When Ag2CoCrO4 [#12] is calculated with r2SCAN, the largest single-site spin moment (m_max) is 2.860 Bohr magnetons. When CaMn2Sb2 [#164] (-1.6% biaxial strain parallel to (0001)) is calculated with PBEsol, the largest single-site spin moment (m_max) is 3.594 Bohr magnetons, the strain energy per atom is 3.072 meV atom⁻¹ and the mean in-plane normal stress in the tension-positive convention is -1.137 GPa. In the lab, CaMn2Sb2 (P-3m1) shows an ordered moment of 3.38 μB (for Mn, by neutron diffraction, on a powder, where another study found 2.8 μB). When beta-TiBr3 [P63/mcm] is calculated with PBE, the largest single-site spin moment (m_max) is 0.182 Bohr magnetons. When Sr2MnTeO6 [#12] is calculated with PBEsol, the largest single-site spin moment (m_max) is 4.223 Bohr magnetons.